First-principles data

At the DFT-r2SCAN level, YInP2O8 (I-4m2) shows a formation energy per atom of -2.80 eV per atom.

At the DFT-HSE06 level, YCu (P63/mmc) shows a formation energy per atom of -0.08 eV per atom. In the lab, YCu (Pm-3m) shows a formation enthalpy of -39 kJ/mol.

At the DFT (LDA) level, K2TlTaSe4 (I-42m, no. 121) shows a formation energy per atom of -0.89 eV per atom.

At the DFT-r2SCAN level, Ga7P3N2Sb2 (R3m) shows a formation energy per atom of -0.13 eV per atom.

According to r2SCAN+SOC, HfTi3Cu2 (P4mm, no. 99) has a formation energy per atom of -0.12 eV per atom.

According to optB86b-vdW, TaTiMo2 (Cmmm, no. 65) (remark: doubtful: it includes the strain energy of another functional's geometry) has a formation energy per atom of -0.08 eV per atom.

At the DFT-r2SCAN level, In2AlGaAs2Sb2 (Pm) shows a formation energy per atom of -0.32 eV per atom.

At the rSCAN level, Hf3CN2 (I4/mmm) shows a formation energy per atom of -1.80 eV per atom.

According to DFT-PBEsol, AlGe (Cm, no. 8) has a formation energy per atom of 0.09 eV per atom.

According to PET-OMAD-S (machine-learned potential), YZrSnC (P-6m2, no. 187) has a formation energy per atom of -0.74 eV per atom.

At the DFT-PBEsol level, VMn3Ge2C2 (P3m1) shows a formation energy per atom of -0.27 eV per atom.

According to DFT-r2SCAN, MgZrO3 (R-3c) has a formation energy per atom of -3.29 eV per atom.